Computed values

Within PET-MAD-S 1.6 (machine-learned potential), Hf4Ge3Sn (R3m) (remark: doubtful: it relaxed to a cell whose proportions differ from the given one's by over 8%) is found to have a second-order elastic constant C44 of 83.16 GPa, an isotropic Poisson ratio (VRH) of 0.343, a longitudinal sound speed in the polycrystalline material of 3.923 km s⁻¹, an isotropic aggregate VS of 1.919 km s⁻¹ and a Debye temperature from elastic constants of 233.5 K.

Zn2SSe (P-4m2) was studied in MACE-MPA-0 (machine-learned potential), where its second-order elastic constant C44 equals 40.60 GPa, its isotropic Poisson ratio (VRH) equals 0.302, its longitudinal sound speed in the polycrystalline material equals 4.682 km s⁻¹, its isotropic aggregate VS equals 2.493 km s⁻¹ and its Debye temperature from elastic constants equals 296.2 K.

Within PET-OMat-S (machine-learned potential), MnHgSSe (R3m) (remark: not the ground state) is found to have a second-order elastic constant C44 of 12.02 GPa, an isotropic Poisson ratio (VRH) of 0.374, a longitudinal sound speed in the polycrystalline material of 3.374 km s⁻¹, an isotropic aggregate VS of 1.513 km s⁻¹ and a Debye temperature from elastic constants of 170.8 K.

Within MACE-MPA-0 (machine-learned potential), ScP (P63mc, No. 186) (in the unit cell of InP) is found to have a second-order elastic constant C44 of 18.09 GPa.

Within PBEsol, LaZn (Pm-3m, No. 221) is found to have a second-order elastic constant C44 of 39.22 GPa, an isotropic Poisson ratio (VRH) of 0.284, a longitudinal sound speed in the polycrystalline material of 3.632 km s⁻¹, an isotropic aggregate VS of 1.994 km s⁻¹ and a Debye temperature from elastic constants of 226.0 K.

Fe2Co2PdNi (P4/mmm, No. 123) was studied in EAM (force field), where its second-order elastic constant C44 equals 109.4 GPa.

face-centered cubic Au was studied in PBE+D3(BJ), where its second-order elastic constant C44 equals 37.76 GPa, its isotropic Poisson ratio (VRH) equals 0.427, its longitudinal sound speed in the polycrystalline material equals 3.229 km s⁻¹, its isotropic aggregate VS equals 1.153 km s⁻¹ and its Debye temperature from elastic constants equals 151.1 K. Experimentally, it has a C44 of 42 GPa (cubic, single crystal, 296.5 K), a Poisson's ratio of 0.43, a longitudinal speed of sound of 3240 m/s (293 K, hard drawn), a transverse speed of sound of 1200 m/s (293 K, hard-drawn) and a Debye temperature of 165 K (fcc).

Within PET-OMat-S (machine-learned potential), AuInSn2 (P-3m1, No. 164) is found to have a second-order elastic constant C44 of 9.76 GPa, an isotropic Poisson ratio (VRH) of 0.393, a longitudinal sound speed in the polycrystalline material of 2.194 km s⁻¹, an isotropic aggregate VS of 0.920 km s⁻¹ and a Debye temperature from elastic constants of 101.4 K.

Within MACE-MPA-0 (machine-learned potential), InLiS (P4/mmm, No. 123) is found to have a second-order elastic constant C44 of 1.81 GPa, an isotropic Poisson ratio (VRH) of 0.341, a longitudinal sound speed in the polycrystalline material of 3.200 km s⁻¹, an isotropic aggregate VS of 1.573 km s⁻¹ and a Debye temperature from elastic constants of 185.9 K.

ScInO3 (R32, No. 155) was studied in SevenNet-l3i5 (machine-learned potential), where its second-order elastic constant C44 equals 65.44 GPa.

Within PET-OMat-S (machine-learned potential), Fe2Co3Pd3 (P4mm, No. 99) is found to have a second-order elastic constant C44 of 104.4 GPa.

Within PET-MAD-S 1.6 (machine-learned potential), SnSi4C5 (R3m, No. 160) is found to have a second-order elastic constant C44 of 121.8 GPa.

Within r2SCAN, InGaAs2 (P3m1, No. 156) is found to have a second-order elastic constant C44 of 28.59 GPa, an isotropic Poisson ratio (VRH) of 0.265, a Vickers hardness predicted by an empirical model of 5.268 GPa, a longitudinal sound speed in the polycrystalline material of 4.488 km s⁻¹, an isotropic aggregate VS of 2.537 km s⁻¹ and a Debye temperature from elastic constants of 285.0 K.

SnGeC14 (P-4m2, No. 115) was studied in SevenNet-l3i5 (machine-learned potential), where its second-order elastic constant C44 equals 231.7 GPa.

WP (I41md, No. 109) was studied in PBE (remark: doubtful: differences from other cells or methods may come from unequal k-meshes, smearings or other settings), where its second-order elastic constant C44 equals 112.1 GPa, its isotropic Poisson ratio (VRH) equals 0.286, its longitudinal sound speed in the polycrystalline material equals 5.741 km s⁻¹, its isotropic aggregate VS equals 3.142 km s⁻¹ and its Debye temperature from elastic constants equals 426.6 K. When WP (Pnma) is measured, the Debye temperature is 472 K (single crystal, calorimetric, low-temperature specific heat).

Within PET-OMat-S (machine-learned potential), Hg2SSe (P3m1, No. 156) is found to have a second-order elastic constant C44 of 12.98 GPa, an isotropic Poisson ratio (VRH) of 0.351, a longitudinal sound speed in the polycrystalline material of 2.956 km s⁻¹, an isotropic aggregate VS of 1.415 km s⁻¹ and a Debye temperature from elastic constants of 154.3 K.

ZrTiS4 (P-3m1, No. 164) was studied in SevenNet-l3i5+D3(BJ) (machine-learned potential), where its second-order elastic constant C44 equals 17.07 GPa and its isotropic Poisson ratio (VRH) equals 0.213.

AuAg2Sb (P-6m2) was studied in MACE-MPA-0 (machine-learned potential), where its second-order elastic constant C44 equals 11.42 GPa, its isotropic Poisson ratio (VRH) equals 0.433, its longitudinal sound speed in the polycrystalline material equals 2.776 km s⁻¹, its isotropic aggregate VS equals 0.951 km s⁻¹ and its Debye temperature from elastic constants equals 117.6 K.

Within revTPSS, Pt (Fm-3m, No. 225) is found to have a second-order elastic constant C44 of 75.35 GPa. Experimentally, it has a C44 of 76.5 GPa (single crystal, 300 K).

GeSSe (P3m1, No. 156) was studied in PBE+D3(BJ), where its second-order elastic constant C44 equals 10.98 GPa.

HfTa2NbC4 (I4/mmm, No. 139) was studied in PET-MAD-S 1.6 (machine-learned potential), where its second-order elastic constant C44 equals 113.1 GPa.

Within EAM (force field), FeCo3Ni2 (P3m1) is found to have a second-order elastic constant C44 of 52.79 GPa, an isotropic Poisson ratio (VRH) of 0.335, a longitudinal sound speed in the polycrystalline material of 5.308 km s⁻¹, an isotropic aggregate VS of 2.643 km s⁻¹ and a Debye temperature from elastic constants of 395.5 K.

Within PET-OMat-S (machine-learned potential), Ti2CrN3 (P-3m1, No. 164) is found to have a second-order elastic constant C44 of 147.1 GPa, an isotropic Poisson ratio (VRH) of 0.266, a longitudinal sound speed in the polycrystalline material of 8.565 km s⁻¹, an isotropic aggregate VS of 4.839 km s⁻¹ and a Debye temperature from elastic constants of 761.4 K.

Ta3CrVC5 (R3m, No. 160) was studied in PET-OMat-S (machine-learned potential), where its second-order elastic constant C44 equals 189.8 GPa.

Within SevenNet-0 (machine-learned potential), Ca2PdO2Cl2 (I4/mmm) is found to have a second-order elastic constant C44 of 4.99 GPa and an isotropic Poisson ratio (VRH) of 0.385.

Within SevenNet-0+D3(BJ) (machine-learned potential), ferroelectric LiNbO3 is found to have a second-order elastic constant C44 of 45.99 GPa, an isotropic Poisson ratio (VRH) of 0.291, a longitudinal sound speed in the polycrystalline material of 6.125 km s⁻¹, an isotropic aggregate VS of 3.325 km s⁻¹ and a Debye temperature from elastic constants of 500.3 K. As measured, it has a C44 of 60 GPa (single crystal, constant field), a Poisson's ratio of 0.25, a longitudinal speed of sound of 7.43 km/s (single crystal, 290 K, at 500 MHz, pulse echo), a transverse speed of sound of 3.57 km/s and a Debye temperature of 560 K (hexagonal, single crystal).

Within MACE-MPA-0 (machine-learned potential), IrPt3Si4 (I4mm) is found to have a second-order elastic constant C44 of 74.72 GPa, an isotropic Poisson ratio (VRH) of 0.344, a longitudinal sound speed in the polycrystalline material of 4.720 km s⁻¹, an isotropic aggregate VS of 2.303 km s⁻¹ and a Debye temperature from elastic constants of 317.1 K.

Within SevenNet-l3i5+D3(BJ) (machine-learned potential), Mg3Sb2 (P-3m1, No. 164) is found to have a second-order elastic constant C44 of 16.68 GPa, an isotropic Poisson ratio (VRH) of 0.361, a longitudinal sound speed in the polycrystalline material of 4.019 km s⁻¹, an isotropic aggregate VS of 1.875 km s⁻¹ and a Debye temperature from elastic constants of 213.6 K. As measured, Mg3Sb2 (P-3m1) has a longitudinal speed of sound of 3.794 km/s (polycrystal, resonant ultrasound spectroscopy), a transverse speed of sound of 1.98 km/s and a Debye temperature of 241 K (single crystal, calorimetric, T^3 term of low-temperature heat capacity).

In2PSb (P3m1) was studied in optB88-vdW, where its second-order elastic constant C44 equals 17.11 GPa.

CuO (P42/mmc, No. 131) was studied in MACE-MPA-0 (machine-learned potential), where its second-order elastic constant C44 equals 15.38 GPa.

MnVSb2 (P-3m1, No. 164) was studied in PET-OMat-S (machine-learned potential), where its second-order elastic constant C44 equals 73.21 GPa, its isotropic Poisson ratio (VRH) equals 0.286, its longitudinal sound speed in the polycrystalline material equals 3.959 km s⁻¹, its isotropic aggregate VS equals 2.166 km s⁻¹ and its Debye temperature from elastic constants equals 262.6 K.

Within PET-OMat-S (machine-learned potential), Sc2InBi3 (P-6m2) is found to have a second-order elastic constant C44 of 1.47 GPa and an isotropic Poisson ratio (VRH) of 0.459.